Calculated properties

At the PBE+D2 level, a (110) slab of Li4NH (lithium nitride hydride) (I41/a, no. 88) (6.8 Å film) shows an electron affinity of 1.55 eV.
According to GGA-PBE, a (0001) slab of GaAlO3 (R-3, no. 148) (13.4 Å film) has an electron affinity of 3.03 eV.
According to GGA-PBEsol, a sheet of In2AlGaSe4 has a mean nearest-neighbor separation of 2.546 angstrom, a vertical height h between the lowest and highest atoms of 3.440 angstrom, an a of 3.869 angstrom, a b-axis lattice constant of 10.50 angstrom, a mean nearest-neighbour (NN) distance of gallium for a coordination number of 4 of 2.532 angstrom and a mean nearest-neighbour (NN) distance of aluminum for a coordination number of 4 of 2.507 angstrom.
According to rVV10, MgSnGe2O4 (Amm2, no. 38) has an atomic volume of 16.6 Å3/atom.
According to PBEsol+D3(BJ), a freestanding sheet of BiSbTe3 (R3m, no. 160) (3 layers) has a computed bandgap energy of 0.36 eV.
According to GGA-PBE, the (11-20) surface of Ni2SSe (P-6m2) (3.6 Å film) has a work function Φ of 4.82 eV.
According to MACE-MPA-0 (machine-learned potential), GeSb2SeTe3 (R3m, no. 160) (remark: doubtful: it includes the strain energy of another functional's geometry) has a heat of formation of -0.17 eV atom⁻¹.
Experimentally, Mn2AlB2 (Cmmm) has a = 2.92, b = 11.061, c = 2.896 Å (powder XRD, on the paper's own axes). According to GGA-PBEsol, manganese aluminum boride MAB phase has an a of 2.872 angstrom, a b-axis lattice constant of 11.00 angstrom, a lattice parameter c of 2.799 angstrom, a ρ of 5.956 g/cm^3, a mean nearest-neighbor separation of 1.991 angstrom and a separation of the closest pair of atoms of 1.736 angstrom.
According to r²SCAN+SOC, a Si atom occupying a Ge lattice site in LaCu2Ge2 (I4/mmm, no. 139) (10% Si) has an average DOS within approximately ±0.4 eV of the Fermi level of 0.262 states/eV per atom.
According to GGA-PBE, the (110) surface of AlBAs2 (C2/m) (3.5 Å film) has a valence band maximum below the vacuum level of 4.85 eV.
In the lab, TiO2 (anatase, I41/amd) shows a smallest direct gap of 3.5 eV. According to HSE, TiO2 (titanium dioxide) (P3221, no. 154) has a computed minimum vertical band gap of 5.161 eV.
According to SevenNet-0+D3(BJ) (machine-learned potential), O substituting for N (site 1 of 4) in GaAl3N4 (Pm) (1 in 16) has a substitution energy E_sub of -2.02 eV.
According to GGA-PBEsol, a (0001) slab of β-tin nitride (P63/m, no. 176) (5.2 Å film) has an electron affinity of 5.61 eV.
According to GGA-PBEsol, a neutral vacant Sb site in SrZn2Sb2 (P-3m1, no. 164) (30-atom cell, from the pure elements) has a formation energy E_f of 2.24 eV.
According to LDA, Al3GaAs4 (Cm) has a mean nearest-neighbour (NN) distance of gallium for a coordination number of 4 of 2.444 angstrom and a mean nearest-neighbour (NN) distance of aluminum for a coordination number of 4 of 2.439 angstrom.
According to GGA-PBEsol, ThBiSe (P4/nmm, no. 129) has an average DOS within approximately ±0.4 eV of the Fermi level of 0.745 states/eV per atom.
At the GGA-PBEsol level, a Cl atom occupying a C lattice site in B1 niobium carbide (6.25% Cl) shows an average DOS within approximately ±0.4 eV of the Fermi level of 0.328 states/eV per atom.
At the r²SCAN+rVV10 level, an In atom occupying a Hf lattice site in zircon-type hafnium silicate (1 in 6) (remark: doubtful: the moment doesn't fit the electron count, so bands are partly filled on this k-mesh) shows a total magnetic moment per cell of 0.698 μ_B and a largest local spin magnetic moment μ_spin of 0.047 μ_B.
According to GGA-PBEsol, Ga2AlNP2 (Imm2, no. 44) has an atomic volume of 16.6 Å3/atom.
When YTaO4 (P2/c) is measured, the optical gap is 5.1 eV (at an unstated temperature, from absorption and luminescence, on a powder). According to HSE06@PBE, a (010) slab of M'-yttrium tantalate (10.8 Å film) has a computed bandgap energy of 6.05 eV.
According to GGA-PBEsol, GaAlSe3 (R3c, no. 161) has a heat of formation of -0.61 eV atom⁻¹.
At the PBE0 level, a Mo atom occupying a Sb lattice site in NaLiSbNbO6 (R3, no. 146) (1 in 4) shows a computed energy gap between occupied and unoccupied states of 2.332 eV, a total magnetic moment per cell of 1 μ_B and a largest local spin magnetic moment μ_spin of 0.436 μ_B.
At the GGA-PBE level, a (111) slab of CaF2-type cobalt disilicide (18.6 Å film) shows a mean nearest-neighbor separation of 2.317 angstrom, a z_max − z_min of the slab's atomic positions of 16.87 angstrom and a separation of the closest pair of atoms of 2.293 angstrom.
According to GGA-PBEsol, a (11-20) slab of ordered CdS0.5Se0.5 (R-3m, no. 166) (7.9 Å film) has an electron affinity of 5.06 eV.
According to optB88-vdW, an As atom occupying a S lattice site (site 4 of 4) in ordered SnSSe0.5Te0.5 (P1, no. 1) (1 in 8) (remark: doubtful: it includes the strain energy of another functional's geometry) has a substitution energy E_sub of 1.02 eV.
According to GGA-PBEsol, Rb3Au3Sb2 (R-3m, no. 166) (remark: doubtful) has a static ε_r of 17.2.
Experimentally, BP (F-43m) has a band gap of 2.0 eV (zinc blende). At the GGA-PBE level, zinc-blende BP (F-43m) shows a computed bandgap energy of 1.25 eV.
At the GGA-PBEsol level, the (010) surface of Ta2WMo (Immm) (6.9 Å film) shows an E_surf of 3.00 J m-2.
At the GGA-PBEsol level, a (001) slab of monoclinic silver carbonate (4.9 Å film) shows a valence band maximum below the vacuum level of 5.79 eV.
At the r²SCAN level, a Mo atom occupying a Bi lattice site (site 2 of 4) in Bi2Se (P-3m1, no. 164) (4.17% Mo) (remark: doubtful) shows an average DOS within approximately ±0.4 eV of the Fermi level of 0.455 states/eV per atom.
At the LAK level, Sn4GeSi7 (Pm, no. 6) shows a computed largest gap near E_F of 0.755 eV and a computed energy gap between occupied and unoccupied states of 0.755 eV.
At the GGA-PBE level, a (100) slab of ordered Ge0.5Si0.5O2 (P-421m, no. 113) (6.5 Å film) shows an E_surf of 0.85 J m-2.